Simulation summary

cubic Li2AgSn (F-43m, #216) by LDA => mean atomic volume 16.3 A^3/atom [measured: volume = 17.58 Å³/atom (diffraction)]
monoclinic ZrPtS4 (P2/m, #10), biaxially strained by +1.5% in the (100) plane, cell otherwise fixed by vdW-DF2 => hole eff. mass (directional harmonic avg.) 0.703 m₀
LaGd3S6 (P3m1) by RPBE+U => hole eff. mass (directional harmonic avg.) 0.421 m₀, maximum local spin moment 6.855 μ_B
tetragonal BaPbZrNbO6 (P4mm, #99) by SevenNet-0 (machine-learned potential) => E_f -2.61 eV per atom
Al2PBr, isolated sheet by HSE06@PBE => E_vac − E_VBM 5.15 eV
trigonal ZrSnO4 (P-3m1, #164), biaxially strained by +1.5% in the (0001) plane, cell otherwise fixed by SCAN => calculated minimum vertical band gap 2.470 eV
orthorhombic ZrTaGe2 (Pmmm, #47), lattice parameters set to ZrTaSi2 values by PBEsol+SOC => calculated band gap 0.00 eV
trigonal InGaPSb (P3m1, #156), lattice parameters set to InGaAsSb values by PET-OMAD-S (machine-learned potential) => c44 22.93 GPa
orthorhombic CsPbSnI5 (Fmmm, #69) by PET-OMAD-S (machine-learned potential) => mean atomic volume 39.0 A^3/atom
cubic TiNbCo4 (F-43m, #216) by revPBE (remark: doubtful: the cell isn't fully relaxed) => mean atomic volume 12.7 A^3/atom
orthorhombic ZrTiO4 (Pmn2_1, #31), (010)-plane biaxial strain: +1.6% by PET-OMat-S+D3(BJ) (machine-learned potential) => mean atomic volume 19.4 A^3/atom
w-BN, uniaxially strained by +1% along [0001] by non-SCC DFTB (tight binding) => strain energy per atom 1.318 meV atom⁻¹, σ_uniaxial (tensile > 0) 6.503 GPa
tetragonal Li2SrTa2O7 (I4/mmm, #139), (001)-plane biaxial strain: +2.4% by PBE => mean atomic volume 12.4 A^3/atom [measured: unstrained Li2SrTa2O7 (I4/mmm): volume = 11.83 Å³/atom (diffraction)]
tetragonal Ga2Te5 (I4/m, #87) by PBE => calculated minimum vertical band gap 1.014 eV [measured: Ga2Te5 (I4/m): smallest direct gap = 1.36 eV (film, optical absorption corrected for scattering)]
tetragonal LiHg2Al2 (P4/nmm, #129) by PBEsol => crystal density 7.289 g/cm3, avg. NN distance r_NN 2.720 Å, a-axis lattice constant 4.169 Å, lattice parameter c 12.12 Å, average distance from the Hg site to the atoms in its nearest-neighbour shell 2.856 Å
orthorhombic GeTiO3 (Amm2, #38) by LDA => hole eff. mass (directional harmonic avg.) 0.752 m₀